AgCu [C2/m], (001)-oriented surface, 8.6 Å thick layer / DFT (r2SCAN) / density of states within about 0.2 eV of the Fermi level: 0.299 states/eV per atom
Hf2GeSi3 [C2], (100) surface, 8.8 Å film / DFT (PBEsol) / density of states within about 0.2 eV of the Fermi level: 0.437 states/eV per atom
CeIr2Si2 [I4/mmm], (100)-oriented surface, 6.1 Å thick layer / DFT (PBEsol) / density of states within about 0.2 eV of the Fermi level: 1.744 states/eV per atom
NiCu2 [Immm], (100)-oriented surface, 5.0 Å thick layer / DFT (PBEsol) / density of states within about 0.2 eV of the Fermi level: 1.147 states/eV per atom
Nb [Im-3m], (111) surface, 6.6 Å film / DFT (PBEsol) / density of states within about 0.2 eV of the Fermi level: 0.971 states/eV per atom
ZrNbC2 [R-3m], (11-20)-oriented surface, 6.4 Å thick layer / DFT (PBEsol) / density of states within about 0.2 eV of the Fermi level: 0.448 states/eV per atom
PtCu3 [C2/m], (010)-oriented surface, 6.8 Å thick layer / DFT (PBEsol) (remark: doubtful) / density of states within about 0.2 eV of the Fermi level: 0.418 states/eV per atom
ThCr2Si2-type LaCo2P2 [I4/mmm] / DFT (PBEsol) / density of states within about 0.2 eV of the Fermi level: 0.748 states/eV per atom / spin polarisation near the Fermi level: 37.11 % / largest spin moment on one atom: 0.398 μB [lab value: ordered moment = 0.46 μB (single crystal, for Co, 2 K, spontaneous magnetisation per Co)]
L12 AuCu3 [Pm-3m], (111) surface, 4.3 Å film / revPBE (remark: doubtful: the k-mesh, or the interpolation on it, may be too coarse) / density of states within about 0.2 eV of the Fermi level: 0.329 states/eV per atom
NbW [Cmmm], (010)-oriented surface, 9.0 Å thick layer / DFT (r2SCAN) / density of states within about 0.2 eV of the Fermi level: 0.793 states/eV per atom
PdNiInSb, film with its surfaces parallel to the (100) planes, with a thickness of about 7 Å, orientation given in the ordered crystal's own axes / DFT (r2SCAN) / density of states within about 0.2 eV of the Fermi level: 0.416 states/eV per atom
dinickel germanide (Ni2Ge) [P63/mmc] / PW91 / density of states within about 0.2 eV of the Fermi level: 0.605 states/eV per atom
ZrTiGe2 [Amm2], (010)-oriented surface, 7.7 Å thick layer / DFT (LDA) / density of states within about 0.2 eV of the Fermi level: 0.735 states/eV per atom
niobium carbide (NbC), film with its surfaces parallel to the (001) planes, thickness ≈ 11 Å, Hf substituted for the outermost Nb / rSCAN / density of states within about 0.2 eV of the Fermi level: 0.284 states/eV per atom
rock-salt yttrium bismuthide [Fm-3m], (001)-oriented surface, 15.6 Å thick layer / WC / density of states within about 0.2 eV of the Fermi level: 0.135 states/eV per atom
CoAg [P-6m2], (11-20)-oriented surface, 8.0 Å thick layer / DFT (PBE) / density of states within about 0.2 eV of the Fermi level: 1.030 states/eV per atom / largest spin moment on one atom: 1.833 μB
CoNiSi4 [R-3m] / DFT (r2SCAN) / density of states within about 0.2 eV of the Fermi level: 0.168 states/eV per atom
Ni2Au [C2/m], (100) surface, 19.6 Å film / DFT (PBEsol) / density of states within about 0.2 eV of the Fermi level: 1.557 states/eV per atom / spin polarisation near the Fermi level: -74.99 % / largest spin moment on one atom: 0.689 μB
Na3As-type rubidium arsenide, (0001)-oriented surface, 21.8 Å thick layer / DFT (PBE) (remark: doubtful) / density of states within about 0.2 eV of the Fermi level: 0.130 states/eV per atom
E-phase TiNiSi, (010)-oriented surface, 7.3 Å thick layer / DFT (PBE) / density of states within about 0.2 eV of the Fermi level: 1.020 states/eV per atom
Pd2GeSi [Pmn21] / DFT (PBEsol) / density of states within about 0.2 eV of the Fermi level: 0.253 states/eV per atom
CrGeTe2 [Pnnm], (001) surface, 4.0 Å film / DFT (LDA) / density of states within about 0.2 eV of the Fermi level: 0.318 states/eV per atom / spin polarisation near the Fermi level: 99.43 % / largest spin moment on one atom: 3.760 μB
L12 ScIr3 [Pm-3m], (111)-oriented surface, 4.5 Å thick layer / DFT (r2SCAN) / density of states within about 0.2 eV of the Fermi level: 0.968 states/eV per atom
HfZrTiSe6 [R3] / DFT (LDA) (remark: doubtful) / density of states within about 0.2 eV of the Fermi level: 0.194 states/eV per atom